Relaxed structures from a DFT study of Cr on Bi's site in Bi2Te3 (R-3m)

They can include metastable forms and reference structures, such as a clean host or a free molecule. Learned potentials proposed many of the starting structures, and made any amorphous part.

A periodic cell (Bi37CrTe57, charge -1, atomic moments summing to 3.4 μB), relaxed in r2SCAN+rVV10:
95
Lattice="-4.3949 10.1496 -10.4599 -15.3822 3.8061 0 -4.3949 12.687 10.4599" pbc="T T T"
Te -4.397 10.159 -10.45
Bi -17.587 12.685 -8.413
Bi -13.188 12.7 -8.41
Bi -8.799 12.703 -8.423
Te -4.402 7.608 -6.701
Te -15.386 11.42 -6.696
Te -10.99 11.422 -6.703
Te -6.603 11.429 -6.701
Te -17.588 15.231 -6.698
Te -13.183 15.237 -6.687
Te -8.787 15.25 -6.692
Te -10.981 6.347 -3.756
Te -13.176 10.151 -3.76
Te -4.392 10.155 -3.759
Te -15.37 13.959 -3.75
Te -17.574 17.762 -3.751
Te -13.174 17.758 -3.753
Te -8.786 17.773 -3.765
Te -6.582 6.355 -3.738
Te -17.582 10.159 -3.748
Te -8.777 10.158 -3.741
Te -10.941 13.942 -3.731
Te -6.586 13.956 -3.744
Bi -13.19 20.277 -2.052
Bi -13.183 5.075 -2.046
Bi -8.784 5.081 -2.029
Bi -4.388 5.11 -2.006
Bi -15.374 8.88 -2.047
Bi -10.978 8.888 -2.029
Bi -6.576 8.898 -2.02
Bi -17.565 12.703 -2.033
Bi -13.162 12.685 -2.022
Bi -8.758 12.684 -2.005
Bi -19.764 16.498 -2.032
Bi -15.424 16.465 -1.99
Bi -10.995 16.505 -2.037
Bi -6.603 16.505 -2.04
Bi -17.582 20.309 -2.046
Bi -8.798 20.305 -2.05
Te -10.989 3.81 0.007
Te -6.596 3.819 0.003
Te -2.198 3.825 0.006
Te -13.186 7.614 0.001
Te -8.79 7.615 0.003
Te -15.376 11.416 -0.015
Te -10.979 11.419 0
Te -17.627 15.197 0.008
Te -13.174 15.227 -0.003
Te -8.787 15.215 0.013
Te -19.781 19.037 -0.001
Te -15.383 19.037 -0.003
Te -10.982 19.033 0.01
Te -21.978 22.839 0.006
Te -17.585 22.837 0.007
Te -13.193 22.839 0.016
Te -4.396 7.806 0.11
Te -6.449 11.336 0.101
Cr -4.43 10.136 1.831
Bi -17.612 10.22 2.047
Bi -10.999 13.939 2.049
Bi -6.57 13.895 2.047
Bi -15.439 13.955 2.031
Bi -17.619 17.71 2.026
Bi -8.789 17.738 2.048
Bi -13.202 17.752 2.038
Bi -15.406 21.55 2.047
Bi -10.999 21.567 2.043
Bi -10.987 6.35 2.055
Bi -15.396 6.366 2.051
Bi -6.587 6.416 2.091
Bi -8.739 10.12 2.09
Bi -13.186 10.151 2.054
Bi -19.789 21.552 2.052
Te -17.816 12.848 3.528
Te -19.769 16.196 3.519
Te -6.478 8.957 3.65
Te -15.399 8.914 3.762
Te -10.987 8.882 3.774
Te -13.218 12.69 3.759
Te -8.786 12.682 3.774
Te -15.398 16.485 3.753
Te -10.996 16.487 3.761
Te -6.585 16.466 3.766
Te -17.602 20.267 3.76
Te -13.195 20.296 3.762
Te -15.397 11.429 6.696
Te -10.983 11.431 6.707
Te -6.592 11.431 6.703
Te -17.58 15.225 6.697
Te -13.181 15.224 6.711
Te -8.791 15.275 6.745
Te -19.781 19.011 6.698
Bi -15.39 13.961 8.419
Bi -6.59 13.962 8.441
Bi -10.99 13.975 8.454

A periodic cell (Bi37CrTe57, atomic moments summing to 2.7 μB), relaxed in r2SCAN+rVV10:
95
Lattice="-4.3949 10.1496 -10.4599 -15.3822 3.8061 0 -4.3949 12.687 10.4599" pbc="T T T"
Bi -17.582 12.686 -8.416
Bi -13.186 12.7 -8.418
Bi -8.795 12.693 -8.421
Te -4.397 7.607 -6.705
Te -15.381 11.419 -6.703
Te -10.99 11.418 -6.707
Te -6.597 11.425 -6.703
Te -17.577 15.234 -6.706
Te -8.786 15.241 -6.711
Te -13.162 15.255 -6.708
Te -10.984 6.34 -3.767
Te -6.586 6.345 -3.758
Te -17.575 10.149 -3.767
Te -13.176 10.148 -3.768
Te -8.782 10.152 -3.762
Te -4.386 10.152 -3.781
Te -15.362 13.957 -3.764
Te -6.588 13.958 -3.76
Te -17.568 17.763 -3.764
Te -8.802 17.766 -3.76
Te -10.95 13.944 -3.741
Te -13.184 17.751 -3.741
Bi -13.183 5.07 -2.051
Bi -15.37 8.869 -2.056
Bi -6.582 8.888 -2.055
Bi -17.565 12.69 -2.063
Bi -19.77 16.498 -2.058
Bi -15.369 16.497 -2.055
Bi -8.789 5.076 -2.041
Bi -4.388 5.081 -2.047
Bi -10.982 8.878 -2.043
Bi -13.174 12.674 -2.024
Bi -8.783 12.689 -2.048
Bi -10.969 16.495 -2.01
Bi -6.6 16.505 -2.039
Bi -17.587 20.312 -2.049
Bi -13.187 20.31 -2.03
Bi -8.793 20.303 -2.046
Te -0.003 0.006 0.004
Te -10.985 3.809 0.001
Te -6.587 3.82 -0.006
Te -2.199 3.814 -0.006
Te -13.183 7.612 -0.007
Te -8.782 7.615 -0.014
Te -15.373 11.408 -0.023
Te -10.971 11.415 -0.005
Te -13.194 15.22 -0.003
Te -8.792 15.207 0.007
Te -19.782 19.033 -0.015
Te -15.397 19.024 -0.009
Te -10.989 19.026 0.009
Te -21.98 22.835 0.001
Te -17.585 22.839 0
Te -13.196 22.834 0.009
Te -4.388 7.812 0.09
Te -6.423 11.323 0.094
Te -17.734 15.131 0.086
Cr -4.397 10.153 1.732
Bi -15.389 6.358 2.044
Bi -10.98 6.352 2.04
Bi -6.564 6.385 2.023
Bi -13.182 10.149 2.046
Bi -8.745 10.147 2.033
Bi -17.607 10.188 2.022
Bi -6.578 13.906 2.03
Bi -15.433 13.954 2.027
Bi -17.609 17.718 2.024
Bi -8.789 17.741 2.046
Bi -13.201 17.753 2.042
Bi -19.788 21.552 2.045
Bi -15.405 21.551 2.048
Bi -10.996 21.565 2.045
Bi -11.006 13.942 2.052
Te -6.308 9.046 3.475
Te -17.87 12.853 3.47
Te -19.78 16.158 3.472
Te -15.398 8.913 3.753
Te -10.962 8.886 3.757
Te -13.223 12.684 3.759
Te -8.787 12.682 3.757
Te -15.403 16.482 3.752
Te -10.999 16.488 3.76
Te -6.584 16.46 3.757
Te -17.605 20.267 3.758
Te -13.196 20.295 3.761
Te -15.407 11.431 6.689
Te -10.982 11.428 6.701
Te -6.599 11.417 6.701
Te -17.589 15.219 6.692
Te -13.188 15.22 6.7
Te -8.793 15.255 6.726
Te -19.781 18.998 6.687
Bi -15.392 13.963 8.414
Bi -11.001 13.961 8.437
Bi -6.585 13.952 8.433

A periodic cell (Bi19CrTe30, net moment 3 μB), relaxed in HSE06:
50
Lattice="-10.9873 3.8061 0 -2.1975 6.3435 -10.4599 -2.1975 -8.8809 -10.4599" pbc="T T T"
Te -4.404 -2.528 -20.911
Bi -8.755 0.008 -18.89
Bi -13.184 0.006 -18.838
Te -10.972 -1.264 -17.151
Te -13.194 2.529 -17.174
Te -6.597 -1.289 -17.146
Te -13.179 -2.504 -14.212
Te -8.762 -2.491 -14.222
Te -4.358 -2.485 -14.247
Te -10.957 1.287 -14.153
Te -6.574 1.324 -14.207
Te -13.164 5.123 -14.174
Te -8.821 5.09 -14.166
Bi -10.984 -3.794 -12.487
Bi -6.568 -3.782 -12.523
Bi -13.188 -0.006 -12.503
Bi -8.802 0.028 -12.531
Bi -4.398 0.015 -12.491
Bi -6.606 3.817 -12.459
Bi -10.973 3.867 -12.472
Bi -13.183 7.642 -12.464
Te -8.783 -5.076 -10.471
Te -10.978 -1.263 -10.476
Te -4.399 -4.902 -10.368
Te -6.418 -1.381 -10.358
Te -4.406 2.529 -10.438
Te -8.795 2.552 -10.432
Te -10.994 6.34 -10.435
Te -6.596 6.34 -10.438
Te -2.358 -1.329 -10.325
Cr -4.392 -2.544 -8.711
Bi -2.214 -6.319 -8.439
Bi -8.739 -2.532 -8.42
Bi -6.601 1.202 -8.396
Bi -2.229 1.212 -8.385
Bi -11.053 1.268 -8.416
Bi -8.784 5.054 -8.372
Bi -4.391 5.052 -8.369
Te -6.312 -3.681 -7.023
Te -2.497 -3.681 -6.983
Te -4.424 -0.339 -6.933
Te -8.844 -0.055 -6.686
Te -6.6 3.732 -6.664
Te -11.017 3.755 -6.669
Te -2.215 3.76 -6.664
Te -4.375 2.556 -3.773
Te -2.184 -1.222 -3.742
Te -8.771 2.569 -3.746
Bi -2.206 1.262 -2.057
Bi -6.589 1.305 -2.008

A periodic cell (Bi19CrTe30, charge -1, net moment 4 μB), relaxed in HSE06:
50
Lattice="-10.9873 3.8061 0 -2.1975 6.3435 -10.4599 -2.1975 -8.8809 -10.4599" pbc="T T T"
Bi -13.189 0 -18.853
Bi -8.782 0.048 -18.84
Te -11.001 -1.306 -17.155
Te -13.215 2.515 -17.165
Te -6.599 -1.285 -17.147
Te -13.164 -2.497 -14.218
Te -8.757 -2.491 -14.233
Te -4.361 -2.484 -14.234
Te -10.946 1.292 -14.197
Te -6.576 1.323 -14.237
Te -13.169 5.119 -14.191
Te -8.78 5.118 -14.219
Bi -10.974 -3.79 -12.494
Bi -6.568 -3.783 -12.501
Bi -13.16 0.002 -12.491
Bi -8.791 0.035 -12.544
Bi -4.398 0.021 -12.494
Bi -6.627 3.843 -12.479
Bi -13.189 7.639 -12.476
Bi -11.016 3.83 -12.424
Te -2.199 -8.874 -10.463
Te -8.786 -5.069 -10.465
Te -10.975 -1.264 -10.481
Te -8.774 2.548 -10.463
Te -13.182 2.567 -10.466
Te -6.59 6.336 -10.468
Te -10.974 6.354 -10.46
Te -4.403 -4.901 -10.372
Te -4.404 2.538 -10.445
Te -6.434 -1.367 -10.349
Cr -4.444 -2.571 -8.608
Bi -2.212 -6.296 -8.43
Bi -8.734 -2.579 -8.386
Bi -6.582 1.182 -8.385
Bi -2.246 1.201 -8.41
Bi -11.047 1.253 -8.426
Bi -8.783 5.048 -8.4
Bi -4.398 5.057 -8.391
Te -2.427 -3.7 -6.933
Te -4.407 -0.281 -6.877
Te -6.547 -3.826 -6.775
Te -8.828 -0.061 -6.678
Te -6.604 3.748 -6.672
Te -11.016 3.754 -6.686
Te -2.221 3.756 -6.687
Te -2.181 -1.201 -3.752
Te -8.772 2.575 -3.764
Te -4.361 2.58 -3.777
Bi -2.199 1.285 -2.053
Bi -6.588 1.271 -2.044

A periodic cell (Bi19CrTe30, charge -2, net moment 5 μB), relaxed in HSE06:
50
Lattice="-10.9873 3.8061 0 -2.1975 6.3435 -10.4599 -2.1975 -8.8809 -10.4599" pbc="T T T"
Bi -13.187 -0.013 -18.874
Bi -8.761 0.057 -18.877
Te -10.996 -1.301 -17.171
Te -6.602 -1.281 -17.157
Te -13.187 2.502 -17.169
Te -13.158 -2.485 -14.235
Te -8.756 -2.489 -14.227
Te -4.37 -2.481 -14.241
Te -10.958 1.304 -14.196
Te -6.572 1.319 -14.249
Te -13.165 5.115 -14.208
Te -8.807 5.097 -14.211
Bi -10.975 -3.782 -12.514
Bi -6.561 -3.792 -12.49
Bi -13.145 0.021 -12.509
Bi -8.71 -0.004 -12.464
Bi -4.395 0.022 -12.512
Bi -6.633 3.844 -12.502
Bi -13.213 7.641 -12.508
Bi -11.066 3.764 -12.406
Te -8.788 -5.067 -10.476
Te -10.981 -1.259 -10.491
Te -4.402 2.544 -10.458
Te -8.793 2.551 -10.474
Te -6.594 6.337 -10.481
Te -10.989 6.36 -10.465
Te -4.401 -4.937 -10.404
Te -6.516 -1.301 -10.438
Te -2.274 -1.287 -10.405
Cr -4.411 -2.589 -8.47
Bi -2.177 -6.293 -8.394
Bi -8.717 -2.574 -8.406
Bi -11.054 1.224 -8.4
Bi -6.572 1.199 -8.384
Bi -2.271 1.205 -8.395
Bi -8.802 5.055 -8.419
Bi -4.394 5.069 -8.414
Te -6.517 -3.81 -6.816
Te -2.284 -3.81 -6.795
Te -4.424 -0.19 -6.826
Te -8.802 -0.059 -6.683
Te -11.029 3.75 -6.688
Te -6.614 3.767 -6.69
Te -2.222 3.776 -6.694
Te -2.202 -1.19 -3.762
Te -8.777 2.578 -3.778
Te -4.366 2.582 -3.779
Bi -6.606 1.251 -2.05
Bi -2.193 1.349 -2.024
Te -10.988 3.804 -0.02

A periodic cell (Bi19CrTe30, charge +3), relaxed in HSE06 with forces of up to 0.18 eV/Å left:
50
Lattice="-10.9873 3.8061 0 -2.1975 6.3435 -10.4599 -2.1975 -8.8809 -10.4599" pbc="T T T"
Te -4.411 -2.527 -20.904
Bi -8.706 -0.11 -18.922
Bi -13.139 0.009 -18.825
Te -13.14 2.536 -17.163
Te -10.919 -1.258 -17.145
Te -6.56 -1.302 -17.132
Te -4.376 -2.478 -14.306
Te -13.181 -2.506 -14.241
Te -8.783 -2.522 -14.233
Te -10.968 1.263 -14.194
Te -6.594 1.315 -14.214
Te -13.191 5.107 -14.204
Te -8.841 5.056 -14.189
Bi -6.594 -3.809 -12.561
Bi -13.238 0 -12.628
Bi -11.013 -3.822 -12.453
Bi -8.847 -0.025 -12.546
Bi -4.417 0.017 -12.511
Bi -6.635 3.76 -12.476
Bi -10.993 3.87 -12.486
Bi -13.21 7.602 -12.452
Te -8.764 -5.076 -10.483
Te -11.022 6.329 -10.451
Te -10.951 -1.269 -10.441
Te -4.422 2.529 -10.431
Te -8.793 2.575 -10.417
Te -6.601 6.401 -10.386
Te -6.33 -1.408 -10.3
Te -4.364 -4.784 -10.245
Te -2.467 -1.351 -10.215
Cr -4.378 -2.552 -8.701
Bi -8.765 -2.445 -8.461
Bi -2.182 -6.368 -8.444
Bi -6.601 1.212 -8.402
Bi -11.02 1.303 -8.411
Bi -2.211 1.231 -8.345
Bi -8.765 5.021 -8.327
Bi -4.348 5.02 -8.324
Te -6.17 -3.515 -7.112
Te -2.517 -3.635 -7.046
Te -4.429 -0.393 -6.941
Te -8.843 -0.023 -6.679
Te -6.576 3.73 -6.637
Te -11.009 3.775 -6.641
Te -2.16 3.773 -6.628
Te -4.417 2.548 -3.803
Te -2.243 -1.207 -3.748
Te -8.813 2.56 -3.738
Bi -2.239 1.257 -2.087
Bi -6.635 1.341 -1.99

A periodic cell (Bi19CrTe30, charge -3), relaxed in HSE06:
50
Lattice="-10.9873 3.8061 0 -2.1975 6.3435 -10.4599 -2.1975 -8.8809 -10.4599" pbc="T T T"
Bi -13.16 0.031 -18.864
Bi -8.668 0.062 -18.942
Te -6.597 -1.311 -17.165
Te -10.893 -1.205 -17.207
Te -13.163 2.538 -17.183
Te -4.351 -2.499 -14.263
Te -13.083 -2.402 -14.273
Te -8.742 -2.482 -14.221
Te -6.562 1.299 -14.21
Te -10.755 1.37 -14.222
Te -13.106 5.125 -14.195
Te -8.874 5.039 -14.094
Bi -13.126 0.029 -12.573
Bi -6.579 -3.868 -12.504
Bi -10.984 -3.734 -12.517
Bi -8.73 0.018 -12.499
Bi -4.368 -0.025 -12.537
Bi -13.188 7.641 -12.497
Bi -11.025 3.776 -12.373
Bi -6.635 3.769 -12.41
Te -8.786 -5.084 -10.462
Te -4.294 -4.87 -10.479
Te -10.985 -1.25 -10.48
Te -4.38 2.523 -10.457
Te -6.541 6.33 -10.502
Te -6.395 -1.37 -10.392
Te -8.814 2.546 -10.415
Te -11.059 6.316 -10.365
Te -2.427 -1.336 -10.267
Cr -4.389 -2.597 -8.663
Bi -8.694 -2.535 -8.466
Bi -2.187 -6.306 -8.429
Bi -6.569 1.124 -8.396
Bi -11.079 1.286 -8.378
Bi -4.368 4.996 -8.377
Bi -8.723 5.108 -8.388
Bi -2.236 1.188 -8.331
Te -6.294 -3.682 -7.065
Te -2.516 -3.719 -6.985
Te -4.509 -0.457 -6.93
Te -8.828 -0.063 -6.712
Te -6.59 3.729 -6.674
Te -11.011 3.767 -6.658
Te -2.242 3.709 -6.633
Te -8.743 2.592 -3.759
Te -2.198 -1.209 -3.747
Te -4.41 2.492 -3.734
Bi -6.67 1.223 -1.955
Bi -2.221 1.245 -2.036
Te -10.979 3.797 -0.01

A periodic cell (Bi19CrTe30, charge -3, net moment 4 μB), relaxed in HSE06:
50
Lattice="-10.9873 3.8061 0 -2.1975 6.3435 -10.4599 -2.1975 -8.8809 -10.4599" pbc="T T T"
Bi -13.164 0 -18.894
Bi -8.693 0.08 -18.938
Te -6.601 -1.298 -17.173
Te -10.92 -1.245 -17.215
Te -13.159 2.492 -17.188
Te -4.354 -2.495 -14.256
Te -13.104 -2.434 -14.272
Te -10.845 1.365 -14.265
Te -8.745 -2.498 -14.238
Te -6.542 1.308 -14.234
Te -13.122 5.114 -14.207
Te -8.844 5.051 -14.142
Bi -13.111 0.023 -12.573
Bi -10.978 -3.752 -12.523
Bi -6.568 -3.832 -12.505
Bi -8.714 0.01 -12.497
Bi -4.373 -0.001 -12.53
Bi -13.2 7.629 -12.512
Bi -11.062 3.738 -12.383
Bi -6.637 3.797 -12.45
Te -8.788 -5.074 -10.475
Te -4.308 -4.922 -10.49
Te -10.973 -1.255 -10.495
Te -6.533 -1.283 -10.485
Te -4.39 2.525 -10.462
Te -6.552 6.337 -10.502
Te -8.809 2.531 -10.448
Te -11.042 6.316 -10.413
Te -2.371 -1.341 -10.289
Cr -4.38 -2.595 -8.533
Bi -2.156 -6.307 -8.402
Bi -8.697 -2.542 -8.449
Bi -11.071 1.25 -8.363
Bi -6.566 1.16 -8.384
Bi -2.256 1.187 -8.358
Bi -4.367 5.031 -8.391
Bi -8.747 5.096 -8.419
Te -6.417 -3.755 -6.922
Te -2.272 -3.856 -6.764
Te -4.465 -0.255 -6.8
Te -8.798 -0.069 -6.683
Te -2.225 3.745 -6.66
Te -11.016 3.759 -6.67
Te -6.603 3.751 -6.691
Te -2.212 -1.215 -3.762
Te -4.395 2.529 -3.755
Te -8.757 2.578 -3.768
Bi -6.647 1.215 -2
Bi -2.204 1.281 -2.04
Te -10.975 3.793 -0.027

A periodic cell (Bi19CrTe30, charge +3, net moment 2 μB), relaxed in HSE06:
50
Lattice="-10.9873 3.8061 0 -2.1975 6.3435 -10.4599 -2.1975 -8.8809 -10.4599" pbc="T T T"
Te -4.396 -2.546 -20.899
Bi -8.72 -0.031 -18.883
Bi -13.144 0.004 -18.806
Te -13.165 2.539 -17.153
Te -6.563 -1.272 -17.132
Te -10.934 -1.243 -17.109
Te -8.777 -2.515 -14.252
Te -4.369 -2.503 -14.286
Te -13.186 -2.526 -14.245
Te -10.951 1.26 -14.221
Te -6.593 1.323 -14.232
Te -13.185 5.109 -14.23
Te -8.829 5.075 -14.176
Bi -6.575 -3.81 -12.562
Bi -13.196 -0.014 -12.563
Bi -8.815 -0.006 -12.566
Bi -10.999 -3.807 -12.492
Bi -4.424 0.003 -12.542
Bi -10.999 3.879 -12.5
Bi -13.216 7.622 -12.486
Bi -6.635 3.791 -12.439
Te -8.773 -5.059 -10.466
Te -10.97 -1.264 -10.474
Te -4.412 2.519 -10.428
Te -8.792 2.57 -10.419
Te -11.01 6.33 -10.442
Te -6.597 6.354 -10.427
Te -4.377 -4.85 -10.329
Te -6.41 -1.348 -10.342
Te -2.375 -1.321 -10.305
Cr -4.385 -2.515 -8.7
Bi -2.195 -6.355 -8.463
Bi -8.723 -2.505 -8.401
Bi -6.591 1.207 -8.367
Bi -2.22 1.222 -8.353
Bi -11.051 1.268 -8.425
Bi -8.77 5.033 -8.349
Bi -4.37 5.036 -8.343
Te -2.486 -3.662 -6.978
Te -6.286 -3.647 -7.014
Te -4.422 -0.334 -6.881
Te -8.844 -0.028 -6.663
Te -11.012 3.764 -6.647
Te -6.588 3.76 -6.634
Te -2.179 3.775 -6.638
Te -2.232 -1.207 -3.753
Te -4.409 2.536 -3.796
Te -8.791 2.554 -3.753
Bi -2.239 1.269 -2.065
Bi -6.61 1.317 -1.988

A periodic cell (Bi19CrTe30, charge -3, net moment 4 μB), relaxed in HSE06:
50
Lattice="-10.9873 3.8061 0 -2.1975 6.3435 -10.4599 -2.1975 -8.8809 -10.4599" pbc="T T T"
Bi -13.179 -0.008 -18.878
Bi -8.746 0.073 -18.896
Te -10.978 -1.268 -17.178
Te -6.6 -1.276 -17.165
Te -13.188 2.514 -17.176
Te -13.172 -2.483 -14.236
Te -8.766 -2.487 -14.217
Te -4.376 -2.487 -14.243
Te -10.956 1.305 -14.199
Te -6.574 1.312 -14.233
Te -13.159 5.108 -14.204
Te -8.82 5.073 -14.18
Bi -10.99 -3.771 -12.521
Bi -6.572 -3.804 -12.497
Bi -13.157 0.019 -12.526
Bi -8.721 0.009 -12.46
Bi -4.385 0.015 -12.519
Bi -6.643 3.823 -12.482
Bi -13.215 7.644 -12.508
Bi -11.071 3.756 -12.398
Te -8.793 -5.068 -10.481
Te -10.982 -1.257 -10.492
Te -6.526 -1.301 -10.45
Te -8.796 2.548 -10.461
Te -4.401 2.538 -10.456
Te -6.592 6.341 -10.481
Te -10.997 6.357 -10.457
Te -4.393 -4.929 -10.421
Te -2.289 -1.293 -10.385
Cr -4.386 -2.585 -8.496
Bi -2.176 -6.291 -8.39
Bi -8.716 -2.565 -8.418
Bi -11.055 1.227 -8.383
Bi -6.567 1.19 -8.386
Bi -2.255 1.203 -8.392
Bi -8.789 5.073 -8.4
Bi -4.384 5.067 -8.413
Te -6.491 -3.788 -6.858
Te -2.287 -3.794 -6.787
Te -4.402 -0.213 -6.832
Te -8.799 -0.056 -6.692
Te -11.014 3.774 -6.686
Te -6.608 3.764 -6.696
Te -2.217 3.777 -6.701
Te -2.214 -1.193 -3.751
Te -8.783 2.564 -3.769
Te -4.377 2.564 -3.766
Bi -6.63 1.242 -2.043
Bi -2.204 1.325 -2.018
Te -10.988 3.807 -0.022

A periodic cell (Bi19CrTe30, net moment 3 μB), relaxed in DD-RSH-CAM:
50
Lattice="-10.9873 3.8061 0 -2.1975 6.3435 -10.4599 -2.1975 -8.8809 -10.4599" pbc="T T T"
Te -4.405 -2.528 -20.911
Bi -8.758 0.005 -18.88
Bi -13.185 0.005 -18.829
Te -10.974 -1.268 -17.121
Te -6.6 -1.293 -17.116
Te -13.197 2.526 -17.146
Te -8.759 -2.488 -14.252
Te -4.356 -2.482 -14.278
Te -13.175 -2.504 -14.242
Te -10.957 1.293 -14.184
Te -6.572 1.331 -14.238
Te -13.161 5.126 -14.202
Te -8.816 5.096 -14.196
Bi -10.982 -3.794 -12.499
Bi -6.569 -3.785 -12.536
Bi -13.185 -0.007 -12.518
Bi -8.802 0.031 -12.545
Bi -4.398 0.016 -12.503
Bi -6.606 3.818 -12.471
Bi -10.97 3.867 -12.484
Bi -13.182 7.641 -12.474
Te -8.782 -5.074 -10.471
Te -10.976 -1.262 -10.477
Te -4.4 -4.911 -10.374
Te -6.429 -1.377 -10.364
Te -4.406 2.528 -10.438
Te -8.795 2.552 -10.431
Te -10.994 6.34 -10.434
Te -6.595 6.339 -10.438
Te -2.35 -1.324 -10.329
Cr -4.395 -2.545 -8.693
Bi -2.214 -6.321 -8.429
Bi -8.742 -2.532 -8.41
Bi -6.604 1.205 -8.385
Bi -2.228 1.216 -8.373
Bi -11.051 1.269 -8.404
Bi -8.785 5.055 -8.362
Bi -4.394 5.051 -8.358
Te -6.327 -3.693 -6.983
Te -2.487 -3.688 -6.944
Te -4.425 -0.328 -6.895
Te -8.847 -0.057 -6.654
Te -6.604 3.728 -6.634
Te -11.018 3.753 -6.638
Te -2.216 3.759 -6.635
Te -2.182 -1.226 -3.772
Te -8.768 2.571 -3.774
Te -4.374 2.556 -3.804
Bi -2.204 1.259 -2.071
Bi -6.586 1.304 -2.018

A periodic cell (Bi19CrTe30, charge -1, net moment 4 μB), relaxed in DD-RSH-CAM:
50
Lattice="-10.9873 3.8061 0 -2.1975 6.3435 -10.4599 -2.1975 -8.8809 -10.4599" pbc="T T T"
Bi -13.19 -0.001 -18.844
Bi -8.782 0.043 -18.834
Te -11.001 -1.311 -17.128
Te -6.6 -1.29 -17.118
Te -13.217 2.514 -17.138
Te -13.161 -2.496 -14.25
Te -8.755 -2.488 -14.264
Te -4.36 -2.482 -14.265
Te -6.572 1.33 -14.273
Te -10.951 1.296 -14.23
Te -13.165 5.121 -14.221
Te -8.778 5.123 -14.248
Bi -8.789 0.038 -12.556
Bi -10.973 -3.789 -12.505
Bi -6.569 -3.783 -12.513
Bi -13.159 0.004 -12.506
Bi -4.396 0.021 -12.506
Bi -6.62 3.841 -12.489
Bi -13.189 7.637 -12.486
Bi -11.004 3.836 -12.444
Te -2.2 -8.875 -10.464
Te -8.786 -5.069 -10.465
Te -10.972 -1.264 -10.482
Te -8.775 2.544 -10.46
Te -13.18 2.569 -10.468
Te -6.589 6.337 -10.465
Te -10.977 6.353 -10.456
Te -4.405 -4.918 -10.382
Te -6.456 -1.354 -10.366
Te -4.406 2.536 -10.444
Cr -4.44 -2.565 -8.589
Bi -2.21 -6.299 -8.421
Bi -8.739 -2.576 -8.38
Bi -6.583 1.186 -8.372
Bi -2.248 1.202 -8.394
Bi -11.046 1.25 -8.412
Bi -8.787 5.046 -8.39
Bi -4.399 5.056 -8.381
Te -2.405 -3.719 -6.882
Te -4.411 -0.257 -6.821
Te -6.559 -3.833 -6.741
Te -11.019 3.75 -6.654
Te -2.22 3.755 -6.657
Te -8.831 -0.064 -6.648
Te -6.607 3.746 -6.642
Te -2.182 -1.207 -3.785
Te -8.771 2.577 -3.791
Te -4.362 2.579 -3.809
Bi -6.586 1.278 -2.051
Bi -2.197 1.285 -2.065

A periodic cell (Bi19CrTe30, charge -2, net moment 5 μB), relaxed in DD-RSH-CAM:
50
Lattice="-10.9873 3.8061 0 -2.1975 6.3435 -10.4599 -2.1975 -8.8809 -10.4599" pbc="T T T"
Bi -13.187 -0.016 -18.865
Bi -8.762 0.056 -18.867
Te -10.996 -1.307 -17.144
Te -6.604 -1.285 -17.127
Te -13.189 2.497 -17.147
Te -13.156 -2.485 -14.267
Te -8.754 -2.486 -14.259
Te -4.365 -2.48 -14.272
Te -6.567 1.326 -14.284
Te -10.959 1.308 -14.233
Te -13.159 5.114 -14.235
Te -8.804 5.105 -14.243
Bi -10.975 -3.781 -12.524
Bi -6.56 -3.791 -12.501
Bi -13.143 0.02 -12.521
Bi -8.722 0.006 -12.486
Bi -4.395 0.021 -12.521
Bi -6.629 3.844 -12.513
Bi -13.213 7.641 -12.518
Bi -11.053 3.777 -12.423
Te -8.788 -5.066 -10.476
Te -10.977 -1.259 -10.49
Te -6.535 -1.291 -10.456
Te -8.792 2.546 -10.468
Te -4.406 2.543 -10.457
Te -6.594 6.337 -10.479
Te -10.994 6.357 -10.463
Te -4.399 -4.952 -10.416
Te -2.259 -1.279 -10.418
Cr -4.413 -2.581 -8.459
Bi -2.179 -6.293 -8.385
Bi -8.717 -2.574 -8.397
Bi -11.056 1.221 -8.386
Bi -6.57 1.198 -8.37
Bi -2.275 1.202 -8.379
Bi -8.805 5.052 -8.408
Bi -4.396 5.067 -8.403
Te -6.536 -3.825 -6.771
Te -4.427 -0.166 -6.766
Te -2.267 -3.826 -6.744
Te -8.803 -0.064 -6.652
Te -11.032 3.746 -6.656
Te -6.618 3.765 -6.66
Te -2.222 3.775 -6.664
Te -2.204 -1.193 -3.797
Te -8.776 2.581 -3.806
Te -4.367 2.581 -3.811
Bi -6.602 1.257 -2.059
Bi -2.191 1.349 -2.034
Te -10.989 3.804 -0.021

A periodic cell (Bi19CrTe30, charge +3), relaxed in DD-RSH-CAM with forces of up to 0.11 eV/Å left:
50
Lattice="-10.9873 3.8061 0 -2.1975 6.3435 -10.4599 -2.1975 -8.8809 -10.4599" pbc="T T T"
Te -4.404 -2.533 -20.894
Bi -8.7 -0.065 -18.901
Bi -13.153 -0.008 -18.823
Te -6.558 -1.3 -17.104
Te -10.924 -1.246 -17.1
Te -13.146 2.522 -17.142
Te -13.191 -2.526 -14.279
Te -8.782 -2.519 -14.257
Te -4.377 -2.489 -14.326
Te -10.961 1.276 -14.235
Te -6.597 1.32 -14.243
Te -13.198 5.113 -14.227
Te -8.833 5.067 -14.204
Bi -6.583 -3.814 -12.568
Bi -13.222 -0.019 -12.634
Bi -8.842 -0.009 -12.559
Bi -11.009 -3.812 -12.486
Bi -4.442 0.008 -12.532
Bi -6.618 3.786 -12.469
Bi -10.997 3.866 -12.5
Bi -13.218 7.615 -12.464
Te -8.764 -5.075 -10.476
Te -10.964 -1.269 -10.446
Te -4.428 2.516 -10.434
Te -8.809 2.566 -10.394
Te -11.009 6.324 -10.441
Te -6.603 6.37 -10.41
Te -4.362 -4.834 -10.306
Te -6.388 -1.371 -10.328
Te -2.395 -1.335 -10.29
Cr -4.336 -2.513 -8.732
Bi -2.192 -6.365 -8.452
Bi -8.753 -2.488 -8.435
Bi -6.585 1.221 -8.351
Bi -11.02 1.298 -8.384
Bi -2.214 1.237 -8.337
Bi -8.76 5.046 -8.313
Bi -4.363 5.034 -8.321
Te -6.186 -3.565 -7.075
Te -2.554 -3.651 -6.991
Te -4.41 -0.366 -6.895
Te -8.857 -0.033 -6.639
Te -6.579 3.742 -6.591
Te -11.011 3.772 -6.613
Te -2.171 3.773 -6.605
Te -2.242 -1.21 -3.761
Te -4.413 2.549 -3.818
Te -8.806 2.552 -3.763
Bi -2.235 1.274 -2.077
Bi -6.621 1.322 -1.99
